{"compound": "GdV2O4", "space_group": "I4_1/amd", "method": "the RPA on the volume (on r2SCAN's orbitals)", "equilibrium volume V0 within the random phase approximation (RPA) [Å^3/atom]": 11.52}
{"compound": "SrCd2P2", "space_group": "P-3m1", "method": "the RPA on the volume (on r2SCAN's orbitals)", "equilibrium volume V0 within the random phase approximation (RPA) [Å^3/atom]": 23.52}
{"compound": "HfSiO4", "space_group": "I41/amd", "method": "the RPA on the volume (on r2SCAN's orbitals)", "equilibrium volume V0 within the random phase approximation (RPA) [Å^3/atom]": 10.72, "lab value": "volume 10.73 Å³/atom (diffraction)"}
{"compound": "AuScO2", "space_group": "P6_3/mmc", "method": "the RPA on the volume (on r2SCAN's orbitals)", "equilibrium volume V0 within the random phase approximation (RPA) [Å^3/atom]": 13.86}
{"compound": "Th3AsN3", "space_group": "R-3", "method": "the RPA on the volume (on r2SCAN's orbitals)", "equilibrium volume V0 within the random phase approximation (RPA) [Å^3/atom]": 21.71}
{"compound": "SrMn2Sb2", "space_group": "I4/mmm", "method": "the RPA on the volume (on r2SCAN's orbitals)", "equilibrium volume V0 within the random phase approximation (RPA) [Å^3/atom]": 26.29}
{"compound": "YPaO4", "space_group": "I4_1/amd", "method": "the RPA on the volume (on r2SCAN's orbitals)", "equilibrium volume V0 within the random phase approximation (RPA) [Å^3/atom]": 12.77}
{"compound": "CuPt-type PdAg", "method": "the RPA on the volume (on r2SCAN's orbitals)", "equilibrium volume V0 within the random phase approximation (RPA) [Å^3/atom]": 15.87}
{"compound": "SrAg3Sb2", "space_group": "P-3m1", "method": "the RPA on the volume (on r2SCAN's orbitals)", "equilibrium volume V0 within the random phase approximation (RPA) [Å^3/atom]": 24.25}
{"compound": "Li2NbO3", "space_group": "Immm", "method": "the RPA on the volume (on r2SCAN's orbitals)", "equilibrium volume V0 within the random phase approximation (RPA) [Å^3/atom]": 9.17}
{"compound": "Fe7Ni5", "space_group": "P4/mmm", "method": "the RPA on the volume (on r2SCAN's orbitals)", "equilibrium volume V0 within the random phase approximation (RPA) [Å^3/atom]": 11.66}
{"compound": "Th5Si6", "space_group": "Cmmm", "method": "the RPA on the volume (on r2SCAN's orbitals)", "equilibrium volume V0 within the random phase approximation (RPA) [Å^3/atom]": 23.04}